{"formula": "tetragonal ScCaSe2", "sg": "P4/nmm", "xc": "GGA-PBEsol", "formation energy from the elements [eV atom⁻¹]": -1.82}
{"formula": "tetragonal RhTa4", "sg": "I4/m", "case": "(110) slab, t_film = 5.0 Å", "xc": "HSE", "calculated E_g [eV]": 0.00}
{"formula": "Ruddlesden-Popper Sr2TiO4", "sg": "I4/mmm", "case": "P substituting for O (next to 2 Ti), 1 in 20", "xc": "RS-DDH", "calculated maximum gap around the Fermi energy [eV]": 2.361, "calculated energy of the lowest unoccupied state relative to the highest occupied state [eV]": 2.361, "total magnetic moment per cell [μB]": 1, "maximum site-projected spin moment [μB]": 0.310, "observed": "undoped Sr2TiO4 (Ruddlesden-Popper n=1 layered perovskite, tetragonal, I4/mmm): band gap = 3.33 eV (powder, UV-Vis diffuse reflectance)"}
{"formula": "rhombohedral HfMgO3", "sg": "R-3", "case": "(10-11) slab, t_film = 8.7 Å", "xc": "r2SCAN+D3(BJ)", "γ_surf [J m-2]": 1.91}
{"formula": "GdScO3", "sg": "P21/m", "case": "(010) surface, 7.7 Å film", "xc": "GGA-PBEsol", "mean nearest-neighbor separation [angstrom]": 2.045, "vertical distance between the film's topmost and bottommost nuclei [angstrom]": 5.967, "smallest interatomic separation [angstrom]": 1.965}
{"formula": "Nb2IrSi2", "sg": "P4/mbm", "xc": "optB88-vdW", "remark": "doubtful: it includes the strain energy of another functional's geometry", "formation energy from the elements [eV atom⁻¹]": -0.53}
{"formula": "tetragonal PdO", "sg": "P4_2/mmc", "case": "neutral fluorine interstitial, 32-atom cell, O-rich growth conditions", "xc": "r²SCAN", "energy of formation [eV]": -0.02}
{"formula": "orthorhombic Mo2C", "case": "(110) slab, t_film = 3.7 Å", "xc": "HSE", "work function φ [eV]": 3.47, "observed": "Mo2C (phase not stated): work function = 4.74 eV"}
{"formula": "monoclinic Ge7S2Se2Te3", "sg": "Cm", "case": "tin at the germanium position (site 6 of 7), 1 out of 28", "xc": "GGA-PBEsol", "energy of substitution [eV]": -0.27}
{"formula": "NiAl6", "sg": "R-3", "case": "(10-11) surface, 13.8 Å film", "xc": "PBEsol+DMFT", "largest long-lived d-shell local moment in the paramagnetic state [μB]": 0.052, "maximum instantaneous local moment of a d shell [μB]": 0.993, "quasiparticle mass renormalisation": 1.063}
{"formula": "trigonal GaIn7Te3Se5", "sg": "P3m1", "case": "neutral missing indium atom (site 1 of 7), periodic cell with 48 atoms", "xc": "HISS", "remark": "doubtful", "total magnetic moment per cell [μB]": 1}
{"formula": "Nb4B2SnGe", "sg": "P-6m2", "case": "neutral Sn-on-Ge antisite, 32-atom cell", "xc": "r²SCAN", "mean outward NN displacement Δr around the defect [angstrom]": 0.092, "largest atomic shift in the host crystal [angstrom]": 0.099}
{"formula": "tetragonal V5Cs2O13", "sg": "I4mm", "xc": "HSE", "calculated maximum gap around the Fermi energy [eV]": 2.515, "calculated energy of the lowest unoccupied state relative to the highest occupied state [eV]": 2.515, "maximum site-projected spin moment [μB]": 0.713}
{"formula": "tetragonal CuRh2Nb", "sg": "P4/mmm", "case": "neutral niobium-on-copper antisite, periodic cell with 32 atoms", "xc": "GGA-PBEsol", "mean density of states in a window of roughly ±0.4 eV centred on E_F [states/eV per atom]": 0.462}
{"formula": "rhombohedral AlRu4TaTi2", "sg": "R3m", "case": "neutral titanium-on-aluminum antisite, periodic cell with 32 atoms", "xc": "r²SCAN", "mean density of states in a window of roughly ±0.4 eV centred on E_F [states/eV per atom]": 0.207}
{"formula": "monoclinic Al3Zn6Au2AgLa12", "sg": "C2", "xc": "GGA-PBEsol", "calculated E_g [eV]": 0.00}
{"formula": "CaNi5Al7", "sg": "C2", "case": "Ga substituting for Al (next to 6 Al and 4 Ni), 1 in 14", "xc": "DFT-LDA", "remark": "doubtful: it includes the strain energy of another functional's geometry", "energy of substitution [eV]": 0.07}
{"formula": "rhombohedral Zn2PdBa", "sg": "R3m", "case": "(11-20) slab, t_film = 6.6 Å", "xc": "MACE-MPA-0 (machine-learned potential)", "γ_surf [J m-2]": 0.65}
{"formula": "orthorhombic SnCaO3", "case": "iron at the tin position, 1 out of 8", "xc": "GGA-PBEsol", "total magnetic moment per cell [μB]": 4, "maximum site-projected spin moment [μB]": 3.050}
{"formula": "Cs2HfBrI5", "sg": "I4mm", "case": "Te substituting for Br, 1 in 4", "xc": "GGA-PBEsol", "total magnetic moment per cell [μB]": 1, "maximum site-projected spin moment [μB]": 0.378}
{"formula": "Ca2Cu3ZnGe4", "sg": "P-4m2", "case": "neutral Ca interstitial, 30-atom cell", "xc": "HSE", "mean density of states in a window of roughly ±0.4 eV centred on E_F [states/eV per atom]": 0.249}
{"formula": "hexagonal CuAuY2Si2", "sg": "P-6m2", "case": "neutral missing gold atom, periodic cell with 24 atoms", "xc": "r²SCAN", "mean outward NN displacement Δr around the defect [angstrom]": -0.119, "largest atomic shift in the host crystal [angstrom]": 0.119}
{"formula": "cubic GaIrHfCa", "sg": "F-43m", "xc": "r²SCAN", "Voigt-Reuss-Hill Poisson ratio ν_VRH": 0.313, "polycrystalline longitudinal sound velocity [km s⁻¹]": 4.309, "polycrystalline transverse sound velocity [km s⁻¹]": 2.248, "Debye temperature Θ_D from the average sound velocity [K]": 287.7}
{"formula": "monoclinic Al5In6GeP10Sb2", "sg": "Cm", "case": "distant pair", "xc": "GGA-PBEsol", "mean density of states in a window of roughly ±0.4 eV centred on E_F [states/eV per atom]": 0.139}